[evGW0@r²SCAN] CoSnCl6 (R-3): calculated bandgap energy = 2.92 eV
[DD-r²SCANH] AlSeCl (Pmmn): calculated bandgap energy = 2.79 eV
[r²SCAN] Hg2PbTe3 (Cmc21): calculated bandgap energy = 1.24 eV
[GGA-PBEsol] Ag4ZnCdO8 (F-43m), lattice fixed to that of Cu4ZnCdO8 (remark: doubtful: the cells may be in different spin or electronic states, so their differences needn't come from the stated change): calculated bandgap energy = 0.00 eV
[DD-RSH-CAM] monoclinic AlNbO4 (C2/m): calculated bandgap energy = 6.81 eV
[GGA-PBEsol] MgTaVO6 (Cm): calculated bandgap energy = 2.41 eV
[r²SCAN+D3(BJ)] In3GaTe2Se2 (R3m), (0001)-plane biaxial strain: +2.4%: calculated bandgap energy = 0.23 eV
[WC] SnMg5Se4Te2 (P3m1): calculated bandgap energy = 1.14 eV
[HSEsol] Mn8Ge (I4/mmm): calculated bandgap energy = 0.00 eV
[HSE] MnCo2Ni (I-4m2): calculated bandgap energy = 0.00 eV
[r²SCAN+rVV10] W2CrSe4Te2 (P3m1), -0.75% biaxial strain in the (0001) plane: calculated bandgap energy = 0.75 eV
[N12-SX] La3TaSe7 (Cmcm): calculated bandgap energy = 1.47 eV
[HSE] Nb4Mo2Si3Ge (Amm2): calculated bandgap energy = 0.00 eV
[mBEEF] Ta3W4 (I4/mmm): calculated bandgap energy = 0.00 eV
[OFR2] Au2Co2TeO6 (C2/m), (010)-plane biaxial strain: +1.5% (remark: doubtful: the gap is so narrow that the bands may be crossed or inverted): calculated bandgap energy = 0.06 eV
[mBEEF] Si3GeSn2 (P3m1), -3% biaxial strain in the (0001) plane: calculated bandgap energy = 0.00 eV
[HSE] Bi3NbO7 (C2221), (010)-plane biaxial strain: +1.6%: calculated bandgap energy = 3.02 eV
[PBEsol+DMFT] NaNiO2 (P2/c): calculated bandgap energy = 0.23 eV
[HSE03] WPd3Cu2 (P4/mmm), (001)-plane biaxial strain: +2%: calculated bandgap energy = 0.00 eV
[evGW0@r²SCAN] ZnHgSSe (P3m1), -3% biaxial strain in the (10-10) plane: calculated bandgap energy = 1.20 eV
[M11] OI-HfO2, sheared by +1.5% between the [001] and [010] axes: calculated bandgap energy = 11.85 eV [experiment: HfO2 (phase not stated): band gap 6.0 eV (gate dielectric)]
[PBEsol+DMFT] MoS2 (P-6m2): calculated bandgap energy = 1.12 eV
[HSE] NbWS5 (P21/m), lattice fixed to that of NbWSe5: calculated bandgap energy = 0.00 eV
[HISS] Ag2Zn2AlGaSe6 (P1), -3% strain applied along the [010] axis: calculated bandgap energy = 1.72 eV
[r²SCAN] Rb2PbSn2Se4 (C2/m): calculated bandgap energy = 0.94 eV
[HSE] Cu3As (Pm-3n): calculated bandgap energy = 0.00 eV
[HSE] MgAgInTe3 (Cm), lattice fixed to that of MgAgGaTe3: calculated bandgap energy = 1.37 eV
[r²SCAN] TaRhNi4 (F-43m), -1% biaxial strain in the (111) plane: calculated bandgap energy = 0.00 eV
[PBEsol+DMFT] Mn2Fe2PtNi3 (I4mm): calculated bandgap energy = 0.00 eV
[GGA-PBEsol] PbSnO3 (R-3), +4.5% strain applied along the [1-100] axis: calculated bandgap energy = 2.30 eV [experiment: unstrained PbSnO3 (Fd-3m): band gap 2.8 eV (powder, UV-vis diffuse reflectance)]
[TPSS] Pt2In (P63/mmc): calculated bandgap energy = 0.00 eV
[MGGAC] TaSn3S6Se2 (Pm): calculated bandgap energy = 0.00 eV